First-principles data

Os₂Er [Fd-3m, no. 227] was studied in r2SCAN, where its volume equals 18 Å³ per atom. Sn₂CaSrO₆ [P4/mmm, no. 123] was studied in DD-r²SCANH, where its calculated smallest direct gap equals 4.619 eV. C7H7N5O2S [P-1] (at 3 GPa) was studied in r²SCAN+D3(BJ), where its lowest optical phonon at the zone centre (negative if imaginary) equals 63.13 cm⁻¹. Within PBEsol, MgAc2O4 [I4/mmm] is found to have a lattice constant a of 3.933 Å, a lattice constant c of 13.02 Å, a density of 8.944 g/cm³ and a mean distance to the nearest neighbour of 2.195 Å. Within HSE06, CuV₅C₂ [Immm, no. 71] is found to have a volume of 11 Å³ per atom. Ag₃NaC₄N₄S₄ [P1, no. 1] was studied in sX-LDA, where its calculated smallest direct gap equals 3.880 eV. AlGaInSb₃ [Cm, no. 8] (+3% uniaxial strain along [001]) was studied in WC (remark: doubtful: the gap is so narrow that the bands may be crossed or inverted), where its calculated smallest direct gap equals 0.053 eV. Ni₄RhSc₅ [P4/mmm, no. 123] was studied in vdW-DF-C09 (remark: doubtful: it includes the strain energy of another functional's geometry), where its formation energy equals -0.6 eV per atom. Within HSE06, tin carbide [R3m, no. 160] is found to have a formation energy of 0.8 eV per atom. NbFeAs [P-62m] was studied in HSE06 (remark: not the ground state; doubtful: it relaxed to a cell whose proportions differ from the given one's by over 8%), where its density of states within about 0.2 eV of the Fermi level equals 0.311 states/eV per atom, its spin polarisation near the Fermi level equals 7.59 % and its largest spin moment on one atom equals 2.780 μB. Al₂Ru [I4/mmm, no. 139] (-1% uniaxial strain along [110]) was studied in r2SCAN, where its mean transverse strain equals 0.230 %. Within SevenNet-0 (machine-learned potential), PbSi₆C₃Ge₄ [Cm, no. 8] is found to have a lowest optical phonon at the zone centre (negative if imaginary) of 22.58 cm⁻¹. Within MACE-MPA-0 (machine-learned potential), BaSr2MgTe4 [P2/m] is found to have a lowest optical phonon at the zone centre (negative if imaginary) of 34.54 cm⁻¹. CrMn₂ZnO₆ [R3, no. 146] was studied in CHGNet 0.3.0 (machine-learned potential), where its lowest optical phonon at the zone centre (negative if imaginary) equals -134.0 cm⁻¹. Within PBEsol, pyrochlore calcium pyrotantalate is found to have a volume of 13 Å³ per atom. When Ca2Ta2O7 (Fd-3m) is measured, the volume is 12.67 Å³/atom (diffraction). Within vdW-DF2, ZnAu₂Nb [Fm-3m, no. 225] is found to have a density of states within about 0.2 eV of the Fermi level of 0.794 states/eV per atom and a mean Fermi velocity of 3.299 10⁵ m/s.